orthorhombic Sn2GaMn6Si3 [Cmmm, orthorhombic] was studied in PBEsol (remark: without LO-TO splitting), where its highest-frequency Γ mode without LO–TO splitting equals 344 cm^-1.
Within r2SCAN, antiperovskite AlGd3C (-3.6% biaxial strain in the (001) plane) (remark: without LO-TO splitting) is found to have a highest-frequency Γ mode without LO–TO splitting of 335 cm^-1.
trigonal Sn3Se4Te2 [P-3m1, trigonal] was studied in r2SCAN+D3(BJ) (remark: without LO-TO splitting), where its highest-frequency Γ mode without LO–TO splitting equals 243 cm^-1.
Within PET-OMAD-S (machine-learned potential), infinite-layer CuCaO2 (remark: without LO-TO splitting) is found to have a highest-frequency Γ mode without LO–TO splitting of 587 cm^-1. As measured, CuCaO2 (infinite-layer, P4/mmm) has a highest zone-centre phonon of 573 cm⁻¹ (film, 300 K, infrared reflectivity).
Within PBEsol, Ca2MgTe3 [Cc] (remark: without LO-TO splitting) is found to have a highest-frequency Γ mode without LO–TO splitting of 242 cm^-1.
tetragonal AlCo2FeC [P4/mmm, tetragonal] (+2% biaxial strain in the (100) plane) was studied in PBEsol (remark: without LO-TO splitting), where its highest-frequency Γ mode without LO–TO splitting equals 740 cm^-1.
Within GAM, cubic IrRh3 [Pm-3m, cubic] (remark: without LO-TO splitting) is found to have a highest-frequency Γ mode without LO–TO splitting of 239 cm^-1.
Au5Sn [R32] (-0.75% uniaxial strain along [0001]) was studied in HSE06 (remark: without LO-TO splitting), where its highest-frequency Γ mode without LO–TO splitting equals 134 cm^-1.